Simulation summary

orthorhombic ordered Mg0.875Zn0.125O (#65) (-2.25% strain along [100], no Poisson relaxation) was studied in DFT (LDA), where its hole mass (harmonic mean over directions) equals 1.764 m_e, its energy relative to the unstrained cell equals 5.705 meV/atom and its uniaxial stress, positive in tension equals -8.736 GPa.

B2 AuMg (Pm-3m) was studied in DFT-PBEsol, where its volume equals 17 Å³ per atom. Experiment gives it a volume of 17.31 Å³/atom (diffraction).